LaAu2(SO4)4 (space group C2/m) | r2SCAN meta-GGA | pressure coefficient of the band gap dE_g/dP: -5.5 meV/GPa | computed derivative of the band gap with respect to ln V: 0.15 eV | computed rate of change of the minimum vertical gap with the natural logarithm of volume: 0.08 eV | relative change in magnetic moment per unit volumetric strain, (dM/M)/(dV/V): 0.04 | bulk modulus −V(∂P/∂V): 27.5 GPa
Li2GeF6 (lithium hexafluorogermanate) (space group P321) | r2SCAN meta-GGA | pressure coefficient of the band gap dE_g/dP: 56.5 meV/GPa | computed derivative of the band gap with respect to ln V: -2.78 eV | computed rate of change of the minimum vertical gap with the natural logarithm of volume: -2.84 eV | bulk modulus −V(∂P/∂V): 49.2 GPa
LaTaN3 (space group Cm) | r2SCAN meta-GGA | pressure coefficient of the band gap dE_g/dP: -76.3 meV/GPa | computed derivative of the band gap with respect to ln V: 8.22 eV | computed rate of change of the minimum vertical gap with the natural logarithm of volume: 6.95 eV | bulk modulus −V(∂P/∂V): 108 GPa
BaSrMn2O6 (space group P63/mmc) | r²SCAN+U | pressure coefficient of the band gap dE_g/dP: 21.5 meV/GPa | computed derivative of the band gap with respect to ln V: -2.95 eV | computed rate of change of the minimum vertical gap with the natural logarithm of volume: -2.95 eV | relative change in magnetic moment per unit volumetric strain, (dM/M)/(dV/V): 0.42 | bulk modulus −V(∂P/∂V): 137 GPa
KCu3Te2 (space group C2/m) | r2SCAN meta-GGA | pressure coefficient of the band gap dE_g/dP: 78.8 meV/GPa | computed derivative of the band gap with respect to ln V: -2.60 eV | computed rate of change of the minimum vertical gap with the natural logarithm of volume: -2.77 eV | bulk modulus −V(∂P/∂V): 33.0 GPa
MoO3 (molybdenum(VI) oxide) (space group P6/mmm) | r2SCAN meta-GGA | pressure coefficient of the band gap dE_g/dP: 4.4 meV/GPa | computed derivative of the band gap with respect to ln V: -0.77 eV | computed rate of change of the minimum vertical gap with the natural logarithm of volume: -1.82 eV | bulk modulus −V(∂P/∂V): 176 GPa
Ga4Sb3As (space group P-43m) | r²SCAN+rVV10 | pressure coefficient of the band gap dE_g/dP: 25.4 meV/GPa | computed derivative of the band gap with respect to ln V: -1.51 eV | computed rate of change of the minimum vertical gap with the natural logarithm of volume: -5.59 eV | bulk modulus −V(∂P/∂V): 59.4 GPa
Na2Re3S6 (space group C2/c) | r2SCAN meta-GGA | pressure coefficient of the band gap dE_g/dP: 5.0 meV/GPa | computed derivative of the band gap with respect to ln V: -0.20 eV | computed rate of change of the minimum vertical gap with the natural logarithm of volume: -0.20 eV | bulk modulus −V(∂P/∂V): 39.9 GPa
CaBiO3 (space group P21/c) | r2SCAN meta-GGA | pressure coefficient of the band gap dE_g/dP: 1.6 meV/GPa | computed derivative of the band gap with respect to ln V: -0.20 eV | computed rate of change of the minimum vertical gap with the natural logarithm of volume: -0.70 eV | bulk modulus −V(∂P/∂V): 123 GPa
C-type vanadium(III) metaphosphate | r²SCAN+U | pressure coefficient of the band gap dE_g/dP: -8.0 meV/GPa | computed derivative of the band gap with respect to ln V: 0.45 eV | computed rate of change of the minimum vertical gap with the natural logarithm of volume: 0.45 eV | relative change in magnetic moment per unit volumetric strain, (dM/M)/(dV/V): 0.01 | bulk modulus −V(∂P/∂V): 55.6 GPa
C8H10K2N2Zn (space group C2/c) | r²SCAN+rVV10 | pressure coefficient of the band gap dE_g/dP: -159 meV/GPa | computed derivative of the band gap with respect to ln V: 1.65 eV | computed rate of change of the minimum vertical gap with the natural logarithm of volume: 1.69 eV | bulk modulus −V(∂P/∂V): 10.4 GPa
MgNiP2O7 (space group C2) | r²SCAN+U | pressure coefficient of the band gap dE_g/dP: 31.6 meV/GPa | computed derivative of the band gap with respect to ln V: -4.38 eV | computed rate of change of the minimum vertical gap with the natural logarithm of volume: -4.44 eV | relative change in magnetic moment per unit volumetric strain, (dM/M)/(dV/V): -0.02 | bulk modulus −V(∂P/∂V): 138 GPa
MgPd3O6 (space group Cmmm) | r2SCAN meta-GGA | pressure coefficient of the band gap dE_g/dP: 11.6 meV/GPa | computed derivative of the band gap with respect to ln V: -2.25 eV | computed rate of change of the minimum vertical gap with the natural logarithm of volume: -2.14 eV | bulk modulus −V(∂P/∂V): 194 GPa
Cs2CeS3 (space group Cmcm) | r²SCAN+rVV10 | pressure coefficient of the band gap dE_g/dP: 15.0 meV/GPa | computed derivative of the band gap with respect to ln V: -0.32 eV | computed rate of change of the minimum vertical gap with the natural logarithm of volume: -0.29 eV | bulk modulus −V(∂P/∂V): 21.2 GPa
Li3Ni2SbO6 (space group C2/m) | r²SCAN+U | pressure coefficient of the band gap dE_g/dP: 28.5 meV/GPa | computed derivative of the band gap with respect to ln V: -3.38 eV | computed rate of change of the minimum vertical gap with the natural logarithm of volume: -3.48 eV | relative change in magnetic moment per unit volumetric strain, (dM/M)/(dV/V): 0.00 | bulk modulus −V(∂P/∂V): 119 GPa
3R-niobium disulphide (space group R3m) | r²SCAN+rVV10 | pressure coefficient of the band gap dE_g/dP: -8.8 meV/GPa | computed derivative of the band gap with respect to ln V: 0.33 eV | computed rate of change of the minimum vertical gap with the natural logarithm of volume: 0.28 eV | relative change in magnetic moment per unit volumetric strain, (dM/M)/(dV/V): 0.49 | bulk modulus −V(∂P/∂V): 37.8 GPa; vs experimental value: bulk modulus = 57 GPa (3-layer polytype, powder X-ray diffraction in a diamond anvil cell to 14 GPa)